Simulation summary

crystal  symmetry  system  functional  remark  result  experimental value
orthorhombic Sn<sub>8</sub>CuAu  C222, No. 21  biaxially strained by -3.6% in the (100) plane, cell otherwise fixed  r²SCAN  -  electronic DOS in a window of about ±0.2 eV centered on the Fermi energy 0.377 states/eV per atom  -
orthorhombic GaInNSb  Pmc2<sub>1</sub>, No. 26  uniaxial [001] strain of +2%  LDA  -  electronic DOS in a window of about ±0.2 eV centered on the Fermi energy 0.127 states/eV per atom; E<sub>strain</sub> 3.239 meV atom⁻¹; applied uniaxial stress (σ > 0 for tension) 2.524 GPa  -
WP2  C2/m  +4.5% shear strain between [010] and [001]  GGA-PBEsol  -  electronic DOS in a window of about ±0.2 eV centered on the Fermi energy 0.251 states/eV per atom; E<sub>strain</sub> 7.255 meV atom⁻¹; shear stress component 3.484 GPa  -
WNb  Imma  -  GGA-PBE  -  electronic DOS in a window of about ±0.2 eV centered on the Fermi energy 0.616 states/eV per atom; ⟨v<sub>F</sub>⟩ 6.610 10⁵ m/s; intraband plasma frequency ω<sub>p</sub> (isotropic average) 7.128 eV; direction-averaged resistivity scaling figure of merit (ρ<sub>0λ</sub>) 7.746 10⁻¹⁶ Ω m²  -
orthorhombic PtIrW<sub>2</sub>  Pmm2, No. 25  uniaxial [010] strain of +2%  GGA-PBEsol  -  electronic DOS in a window of about ±0.2 eV centered on the Fermi energy 0.490 states/eV per atom; ⟨v<sub>F</sub>⟩ 5.416 10⁵ m/s; E<sub>strain</sub> 10.32 meV atom⁻¹; applied uniaxial stress (σ > 0 for tension) 11.11 GPa  -
GePb3C3Sn  Pm  -  GGA-PBE  -  electronic DOS in a window of about ±0.2 eV centered on the Fermi energy 0.204 states/eV per atom  -
Cu5NiSn2  Pmm2  +1.2% uniaxial strain along [001]  GGA-PBEsol  -  electronic DOS in a window of about ±0.2 eV centered on the Fermi energy 0.338 states/eV per atom; applied uniaxial stress (σ > 0 for tension) 1.169 GPa  -
hexagonal Ga<sub>2</sub>Ag<sub>3</sub>Au<sub>3</sub>  P-6m2, No. 187  lattice fixed to that of Au<sub>3</sub>Ag<sub>3</sub>Sn<sub>2</sub>  PW91  -  electronic DOS in a window of about ±0.2 eV centered on the Fermi energy 0.411 states/eV per atom  -
Re2FeCu  Pmm2  -3.6% uniaxial strain along [001]  GGA-PBEsol  -  electronic DOS in a window of about ±0.2 eV centered on the Fermi energy 0.810 states/eV per atom; ⟨v<sub>F</sub>⟩ 3.516 10⁵ m/s; spin polarisation in the vicinity of the Fermi level -2.88 %; largest atomic spin magnetic moment 1.519 Bohr magnetons  -
MoSi2-type CuHf<sub>2</sub>  -  -  GGA-PBEsol  -  electronic DOS in a window of about ±0.2 eV centered on the Fermi energy 0.490 states/eV per atom; ⟨v<sub>F</sub>⟩ 4.003 10⁵ m/s; melting temperature 1513 K  melting point = 1583 K
MgTaO3  Pm-3m  -  WC  -  electronic DOS in a window of about ±0.2 eV centered on the Fermi energy 0.304 states/eV per atom  -
AgCuAl2  P-6m2  -1.5% biaxial strain in the (0001) plane  GGA-PBEsol  -  electronic DOS in a window of about ±0.2 eV centered on the Fermi energy 0.229 states/eV per atom; avg. in-plane stress (+ = tension) -3.597 GPa  -
monoclinic Ag<sub>2</sub>Li  P2/m, No. 10  uniaxial [010] strain of +0.5%  LDA  -  electronic DOS in a window of about ±0.2 eV centered on the Fermi energy 0.251 states/eV per atom; E<sub>strain</sub> 0.050 meV atom⁻¹; applied uniaxial stress (σ > 0 for tension) 0.325 GPa  -
Ge2C  I4/mmm  -  optB88-vdW  doubtful  electronic DOS in a window of about ±0.2 eV centered on the Fermi energy 0.421 states/eV per atom  -
trigonal HfVSSe<sub>3</sub>  P3m1, No. 156  uniaxial [11-20] strain of +2%  PBE+D3(BJ)  -  electronic DOS in a window of about ±0.2 eV centered on the Fermi energy 0.313 states/eV per atom; spin polarisation in the vicinity of the Fermi level 68.16 %; largest atomic spin magnetic moment 1.203 Bohr magnetons; E<sub>strain</sub> 2.574 meV atom⁻¹; applied uniaxial stress (σ > 0 for tension) 1.932 GPa  -
trigonal AlSb<sub>2</sub>AsTe<sub>5</sub>  P3m1, No. 156  -  GGA-PBE  doubtful  electronic DOS in a window of about ±0.2 eV centered on the Fermi energy 0.178 states/eV per atom  -
monoclinic InSbS<sub>3</sub>  C2/m, No. 12  -  r2SCAN+rVV10  doubtful  electronic DOS in a window of about ±0.2 eV centered on the Fermi energy 0.154 states/eV per atom  -
TaMoN  P4/nmm  -2.25% biaxial strain in the (110) plane, other dimensions held  GGA-PBEsol  -  electronic DOS in a window of about ±0.2 eV centered on the Fermi energy 0.243 states/eV per atom; E<sub>strain</sub> 33.44 meV atom⁻¹; avg. in-plane stress (+ = tension) -20.64 GPa  -
PbSiGe2  P3m1  -1% biaxial strain in the (11-20) plane  GGA-PBE  -  electronic DOS in a window of about ±0.2 eV centered on the Fermi energy 0.181 states/eV per atom; E<sub>strain</sub> 1.538 meV atom⁻¹; avg. in-plane stress (+ = tension) -0.968 GPa  -
silver subfluoride (Ag<sub>2</sub>F)  -  -  GGA-PBEsol  -  electronic DOS in a window of about ±0.2 eV centered on the Fermi energy 0.131 states/eV per atom  -
orthorhombic MoNbO<sub>5</sub>  Amm2, No. 38  (010) plane strained biaxially by +1%  GGA-PBEsol  -  electronic DOS in a window of about ±0.2 eV centered on the Fermi energy 0.286 states/eV per atom; spin polarisation in the vicinity of the Fermi level 23.91 %; E<sub>strain</sub> 3.141 meV atom⁻¹; avg. in-plane stress (+ = tension) 3.900 GPa  -
trigonal Mg<sub>3</sub>Pd<sub>2</sub>  P-3m1, No. 164  lattice fixed to that of Pd<sub>2</sub>In<sub>3</sub>  LAK  -  electronic DOS in a window of about ±0.2 eV centered on the Fermi energy 0.375 states/eV per atom  -
trigonal TaSiCSn  P3m1, No. 156  -  GGA-PBE  -  electronic DOS in a window of about ±0.2 eV centered on the Fermi energy 0.729 states/eV per atom  -
PbSiCSn  P3m1  -  rSCAN  -  electronic DOS in a window of about ±0.2 eV centered on the Fermi energy 0.285 states/eV per atom; ⟨v<sub>F</sub>⟩ 8.356 10⁵ m/s  -